Simulation summary

formula, symmetry, system, measured, functional, remark, calculated band gap [eV]
titanium orthosilicate(010) surface, Cmmm, 6.4 Å film, -, PBE, -, 1.5
B1 potassium fluoride(001) surface, -, 5.4 Å film, "bulk KF (NaCl structure, Fm-3m): band gap 11.0 eV (approximate value)", TPSS, -, 5.2
Ga2Te3, Cc, -, Ga2Te3 (F-43m): band gap 1.1 eV (298 K), PBE, -, 0.7
rhombohedral sodium niobium oxide(11-20) surface, R3c, 8.1 Å film, bulk NaNbO3 (Pbcm): band gap 3.4 eV (photoconductivity), LDA, -, 2.9
zinc-blende indium(III) phosphide(110) surface, -, 4.2 Å film, "bulk InP (zinc blende, F-43m): band gap 1.34 eV (300 K)", HSE06@PBE, -, 2.4
ZnPtAs2, R3m, "(11-20) surface, 6.0 Å film", -, PBE, -, 0.0
Mg2Cl3Br, P-6m2, -, -, revTPSS, -, 3.3
Mo2W2SeSTe6, Pm, -, -, GLLB-SC, -, 1.0
Ga8LiNa, C2/m, -, -, r2SCAN+D3(BJ)-ATM, -, 0.0
Sn4GeSeTe4(11-20) surface, R3m, 8.8 Å film, -, HSE06, -, 1.0
Ga2Al3NP4, Cm, "(010) surface, 5.6 Å film", -, PBE, -, 0.7
cubic palladium diselenide(001) surface, -, 9.4 Å film, "bulk PdSe2 (layered pentagonal, Pbca): band gap 0.5 eV (optical transmission and reflection)", rev-vdW-DF2, -, 0.0
AlSc4N5(100) surface, C2/m, 4.5 Å film, -, optB88-vdW, -, 0.0
MoWGeSi3(010) surface, Amm2, 9.1 Å film, -, PW91, -, 0.0
NbLuS6, Pm, -, -, PBE+D3(BJ), -, 0.0
MgGeN2, P3m1, "(11-20) surface, 9.7 Å film", "MgGeN2 (Pna21): band gap 4.28 eV (film, optical transmittance)", HSE06, -, 1.9
TiNbCo6, P4/mmm, -, -, PW91, -, 0.0
TiHf2Se6, R-3, "isolated sheet, 1 layer", -, PW91, doubtful: the gap is so narrow that the bands may be crossed or inverted, 0.0
Zn2C(001) surface, P4_2/mnm, 4.9 Å film, -, PBEsol+D3(BJ), -, 0.0
hafnia(101) surface, P4_2/nmc, 8.8 Å film, bulk HfO2 (phase not stated): band gap 5.9 eV, PBE0@PBE, -, 6.9
VTl2CS, P-6m2, -, -, LDA, -, 0.0
c-silicon(001) surface, -, "4.1 Å film, hydrogen-capped", "bulk Si (diamond structure, Fd-3m): band gap 1.12 eV", HSE06@PBE, -, 3.1
zirconium germanate(001) surface, I4_1/a, 5.3 Å film, -, optB88-vdW, -, 3.6
Mg2Na2SbAs(110) surface, Pmma, 9.0 Å film, -, HSE06, -, 1.5
TiS2, P-3m1, -, "optical gap 0.7 eV (C6 (CdI2 type), 298 K, near-stoichiometric, slightly Ti-rich)", rev-vdW-DF2, -, 0.0
indium(III) arsenide, -, "(110)-oriented film, about 9 Å thick, with N for the outermost As", -, PBEsol, -, 0.2
niobium monohydride, -, "(001)-oriented film, about 8 Å thick, with Cl for the outermost H", -, optB88-vdW, -, 0.0
GaMn, -, "(110)-oriented film, about 9 Å thick ({100} on the underlying cubic axes), with Pt for the outermost Ga", -, WC, -, 0.0
GaAl2In3N6, P31m, -, -, PBEsol, -, 0.8
Hg5SSe2Te2, R3m, -, -, PBEsol, -, 0.0
Sn3Te2, P21/m, "(010) surface, 4.0 Å film", -, PBEsol, -, 0.3
Mg6As2PBr3, R32, -, -, HSE06@PBE, -, 1.4